GGA-PBEsol predicts that a Ni_Co center in tetragonal SrVCoP2 (I-4m2, #119) (1 of 5 replaced) has a density of states within about 0.4 eV of the Fermi energy of 0.804 states/eV per atom, a spin polarization near EF of 9.73 %, a total magnetization of the cell of 2.977 μ_B and a largest atomic spin magnetic moment of 0.520 μ_B.
r²SCAN predicts that a 2D sheet of TiSn2S6 has an E_vac − E_VBM of 7.1 eV.
HSE12s predicts that the monoclinic La3PSe2 (010) surface (C2/m, #12) (6.4 Å thin film) (remark: doubtful: it includes the strain energy of another functional's geometry) has a surface energy of 1.2 J/m2.
r²SCAN gives monoclinic SrMnBi2 (C2, #5) a largest atomic spin magnetic moment of 4.089 μ_B. When SrMnBi2 (I4/mmm) is measured, the ordered moment is 3.75 μB (for Mn, at 10 K, by neutron diffraction, on a single crystal).
HSE predicts that orthorhombic calcium tin oxide (CaSnO3) (Pnma, #62) has a volume of 12 A^3/atom. As measured, it has a volume of 12.42 Å³/atom (diffraction).
r²SCAN gives vanadium replacing hafnium (site 2 of 2) in rhombohedral Hf5NbN6 (R32, #155) (1 of 20 replaced) an a-axis lattice constant of 5.373 angstrom, a unit-cell parameter c of 16.32 angstrom, an average distance from the impurity site to the 6 nearest atoms of 2.205 angstrom and a relative variation of the volume per atom of -0.986 %.
HSE predicts that the (10-10) surface of LaCuGa (P-62m) (6.1 Å film) (remark: doubtful: it includes the strain energy of another functional's geometry) has a surface energy of 1.1 J/m2.
HSE gives a neutral Bi-on-Au antisite (site 2 of 2) in Au4In10Bi (P-1) (30-atom cell, from the pure elements) (remark: doubtful: it includes the strain energy of another functional's geometry) a formation energy of 1.6 eV.
PET-OMAD-S (machine-learned potential) gives the (100) surface of Au2SnBi (Pmmn) (8.8 Å film) a surface energy of 0.7 J/m2.
r²SCAN predicts that triclinic ZnVO3 (P-1, #2) has a formation energy of -2.1 eV/atom.
DFT-LDA predicts that the hexagonal Ir3Rh (0001) surface (P6_3/mmc, #194) (11.0 Å thin film) has a work function of 5.6 eV.
GGA-PBEsol gives a Mg_Ti center in hcp titanium (1 of 36 replaced) a density of states within about 0.4 eV of the Fermi energy of 1.255 states/eV per atom.
r2SCAN+SOC gives a neutral Ti_Au center (next to 8 Au, 2 Ti and 2 Zr) in monoclinic ZrTiAu6 (C2/m, #12) (32-atom supercell, referenced to the pure elements) (remark: doubtful: it includes the strain energy of another functional's geometry) a formation energy of 0.0 eV.
GGA-PBEsol predicts that the (010) surface of ZrTiTe3 (P21/m) (3.8 Å film) has a work function of 4.6 eV.
SCAN+rVV10 predicts that a neutral Ti_V center in tetragonal VTiTaO6 (P4_2nm, #102) (calculated in a cell of 36 atoms) has a calculated widest band gap in the vicinity of the Fermi level of 1.328 eV and a calculated ε(lowest unoccupied) − ε(highest occupied) of 0.000 eV.
r²SCAN gives a Sn_Mg center in tetragonal MgNi2AuN (P4/mmm, #123) (1 of 6 replaced) an a-axis lattice constant of 3.816 angstrom, a unit-cell parameter c of 4.224 angstrom, an average distance from the impurity site to the 2 nearest atoms of 2.236 angstrom and a relative variation of the volume per atom of 2.400 %.
DFT-LDA predicts that the (100) surface of TiCo2Al (Imm2) (9.2 Å film) (remark: doubtful: a missing or small moment may come from starting with too little spin, or none) has a work function of 4.6 eV.
r²SCAN predicts that tetragonal Ti3Ge (I4/mmm, #139) has a density of states within about 0.4 eV of the Fermi energy of 1.008 states/eV per atom.
vdW-DF2 gives a 2D sheet of hexagonal In2TeSe (P6_3mc, #186) (1 monolayer) a calculated bandgap of 0.8 eV.
BEEF-vdW gives the monoclinic TlNi3O6 (010) surface (C2/m, #12) (16.9 Å thin film) a density of states within about 0.2 eV of the Fermi energy of 0.312 states/eV per atom, a spin polarization near EF of 48.11 % and a largest atomic spin magnetic moment of 0.663 μ_B.
r²SCAN predicts that rhombohedral Rb2CdSnCl6 (R-3, #148) has a CBM effective mass of 0.39 mₑ.
r²SCAN gives monoclinic Mg12FePd11In4 (C2/m, #12) a density of states within about 0.4 eV of the Fermi energy of 0.362 states/eV per atom, a spin polarization near EF of -4.50 % and a largest atomic spin magnetic moment of 2.838 μ_B.
r²SCAN gives orthorhombic YBiO2Se (Cmcm, #63) a formation energy of -2.2 eV/atom.
GGA-PBEsol gives rhombohedral CsK3Ac4Cl16 (R-3m, #166) (remark: doubtful) a mh* (harmonic average over directions) of 5.007 mₑ.